In the lab, GaP (cubic, F-43m) at ambient pressure shows a bulk modulus of 89 GPa. At the DFT (PBEsol) level, gallium phosphide (under 0.5 GPa pressure) shows a bulk elastic modulus of 88 GPa. According to PET-OMAD-S (machine-learned potential), Cu3Au-type PtCu₃ (under 4.5 GPa pressure) has a bulk elastic modulus of 195 GPa. As measured, LaH3 (Fm-3m) has a bulk modulus of 90 GPa. According to DFT (PBEsol), fcc lanthanum trihydride has a bulk elastic modulus of 86 GPa. As measured, AgI (P63mc) has a bulk modulus of 24 GPa (295 K). At the DFT (PBEsol) level, iodargyrite (silver iodide) shows a bulk elastic modulus of 34 GPa. According to WC, Sr₂AsBr in R-3m, No. 166 has a bulk elastic modulus of 33 GPa. Experimentally, LaCuO2 (R-3m) has a bulk modulus of 154 GPa (delafossite, rhombohedral, powder, high-pressure XRD). At the PET-OMAD-S (machine-learned potential) level, 3R-LaCuO₂ shows a bulk elastic modulus of 115 GPa. According to DFT (PBEsol), GeSi₇ in P-4m2, No. 115 has a bulk elastic modulus of 91 GPa. At the DFT (PBEsol) level, indium(I) iodide in Cmcm, No. 63 (under 4 GPa pressure) shows a bulk elastic modulus of 42 GPa. In experiments on YSe (Fm-3m), the bulk modulus is 82 GPa (powder, high-pressure energy-dispersive XRD). At the DFT (PBE) level, rock salt yttrium monoselenide in Fm-3m, No. 225 shows a bulk elastic modulus of 79 GPa. According to PET-OMAD-S (machine-learned potential), barium calcium sulfide (BaCaS₂) in P4/mmm, No. 123 has a bulk elastic modulus of 51 GPa. As measured, K (bcc, Im-3m) has a bulk modulus of 3.2 GPa (298 K). At the DFT (PBEsol) level, hcp potassium in P6₃/mmc, No. 194 shows a bulk elastic modulus of 4 GPa. At the MACE-MPA-0 (machine-learned potential) level, tantalum niobium nitride (TaNbN₂) in P-6m2, No. 187 shows a bulk elastic modulus of 404 GPa. In experiments on unstrained MgO (rocksalt, Fm-3m), the bulk modulus is 161.6 GPa (single crystal, ultrasonic resonance). At the DFT (PBEsol) level, magnesium oxide (sheared by +6.75% between the [001] and [110] axes) shows a bulk elastic modulus of 158 GPa. According to DFT (PBEsol), lithium antimonide in Fm-3m, No. 225 (under uniaxial strain of -0.8% in the [110] direction) has a bulk elastic modulus of 34 GPa. At the PBE+D3(BJ) level, GeSSe in P3m1, No. 156 shows a bulk elastic modulus of 39 GPa. At the PET-OMAD-S (machine-learned potential) level, VWSi4 in P4/mmm shows a bulk elastic modulus of 194 GPa.